Calculated properties

Compound	Symmetry	System	Method	Remark	Result	lab value
Mn₂CoAuSb₂	P-4m2, tetragonal	-	MACE-MPA-0 (machine-learned potential)	-	C44 38.74 GPa; Poisson's ratio from the Hill-averaged bulk and shear moduli 0.337; polycrystalline longitudinal sound velocity 4.128 km s⁻¹; speed of sound (shear waves, polycrystal) 2.046 km s⁻¹; Θ_D (elastic) 254.4 K	-
LuOF	R-3m, rhombohedral	on the lattice of TbOF	DFT-HSE06	-	calculated smallest direct gap 6.667 eV	-
KLaTi2O6	Amm2	-	SCAN	-	E_f -3.45 eV/atom	-
ordered Ba₀.₅Sr₀.₅HfO₃	R3m, rhombohedral	on the lattice of BaSrTi2O6	DFT-PBEsol	-	average electron effective mass 0.41 m_0	-
InGa₄P₂N₂Sb	Cm, monoclinic	-	DFT-PBEsol	-	near-Fermi-level density of states (DOS, window half-width ≈ 0.2 eV) 0.082 states/eV per atom	-
PdAuSb4	P4/mmm	-	DFT (LDA)	-	V/N 24.5 Å^3/atom	-
C₂₀H₁₃Br₂P	P-1, triclinic	-	r2SCAN+D3(BJ)	doubtful: the cell isn't fully relaxed	average electron effective mass 2.29 m_0	-
LaAgTiO4	P4/nmm	at 9 GPa	DFT-HSE06	-	calculated energy band gap 3.34 eV	-
V₂InGe	P4/mmm, tetragonal	-	PET-OMat-S (machine-learned potential)	-	C44 31.89 GPa; Poisson's ratio from the Hill-averaged bulk and shear moduli 0.316; polycrystalline longitudinal sound velocity 4.554 km s⁻¹; speed of sound (shear waves, polycrystal) 2.362 km s⁻¹; Θ_D (elastic) 310.7 K	-
Sc6HfZr	Pmm2	-	DFT-PBEsol	-	near-Fermi-level density of states (DOS, window half-width ≈ 0.2 eV) 1.690 states/eV per atom	-
CuF₂	P4₂/mnm, tetragonal	-	DFT (LDA)	not the ground state	near-Fermi-level density of states (DOS, window half-width ≈ 0.2 eV) 1.029 states/eV per atom; max. atomic spin moment m_s 0.000 μB	CuF2 (monoclinic distorted rutile, P21/c): ordered moment 0.75 μB (for Cu, neutron powder diffraction)
ordered In₀.₂₅Ga₀.₇₅P₀.₅Sb₀.₅	Cmm2, orthorhombic	+3% uniaxial strain along [100]	r2SCAN+rVV10	-	calculated smallest direct gap 0.243 eV	-